First-principles data

crystal & space group & case & experiment & functional & remark & result \\
\hline
TiRu$_{2}$Zn$_{2}$ & I4/mmm & - & - & r²SCAN & - & density 9.11 g/cm³; energy above competing phases 95 meV/atom; cohesive energy 4.38 eV/atom; states at Fermi level 0.84 per eV per atom \\
TlIn$_{4}$Al$_{5}$F$_{30}$ & P$\bar{1}$ & (001) surface & - & r²SCAN+rVV10 & from the mean of two faces 0.5 eV apart & semilocal ionisation energy 10.84 eV; semilocal electron affinity 6.27 eV \\
CdSe2O5 & C2/c & - & - & r²SCAN+rVV10 & - & bulk modulus 45 GPa \\
SrAg2O2 & P41212 & - & - & HSE06 & - & calculated band gap 2.59 eV \\
La$_{2}$WO$_{6}$ & P2$_{1}$/c & - & La2WO6 (Pmn21): volume = 15.04 Å³/atom (298 K, diffraction) & r²SCAN+U & - & volume 13.7 Å³ per atom \\
WRe$_{3}$ON$_{7}$H$_{4}$ & P3m1 & - & - & HSE06 & - & calculated band gap 0.32 eV \\
CsMgAs & P4/nmm & - & - & HSE06+D3 & - & energy of formation -0.84 eV per atom \\
Pb$_{2}$Ac$_{2}$O$_{7}$ & Fd$\bar{3}$m & - & - & r²SCAN with spin-orbit coupling & - & spin splitting at the valence edge in r2SCAN 0.000 meV; linear coefficient of the valence edge's spin splitting in r2SCAN 0.00 eV Å; share of Rashba's pattern in the valence edge's spins in r2SCAN 0.00 %; spin splitting at the conduction edge in r2SCAN 0.000 meV; linear coefficient of the conduction edge's spin splitting in r2SCAN 0.00 eV Å \\
SrMgSi$_{2}$O$_{6}$ & C2/c & - & - & HSE06 & - & calculated least direct gap 6.87 eV \\
Cd$_{5}$ZnO$_{6}$ & C2/m & lanthanum-on-cadmium substitution & - & a hydrogen-like model (on r²SCAN's band mass) & a hydrogen-like estimate & defect's deepest level by HSE06, from the nearer band edge 0.00 eV; La's donor level below the conduction-band bottom, by HSE06 0.00 eV \\
OsInGa$_{2}$ & Pmn2$_{1}$ & - & - & r²SCAN+rVV10 & - & bulk modulus 128 GPa \\
Cu4Ga4Si7P12S4 & P-4 & - & - & HSE06 & - & volume 18.8 Å³ per atom \\
Ba$_{2}$CaOsO$_{6}$ & Fm$\bar{3}$m & - & - & PBEsol & - & largest atomic moment 0.68 μB; magnetisation 0.00 T; size of the spin polarisation at Fermi level 0.00 %; lead of parallel spins over the best other order -31 meV per magnetic atom \\
HfRuIrIn & P4$_{2}$/mmc & (113) surface & - & r²SCAN & - & work function 4.16 eV \\
Co$_{7}$Ge$_{2}$ & C2/m & (001) surface & - & r²SCAN & - & work function 4.66 eV \\
Ca$_{2}$Bi$_{2}$Mg$_{2}$O$_{9}$ & P$\bar{3}$c1 & - & - & r²SCAN & - & volume 13.1 Å³ per atom \\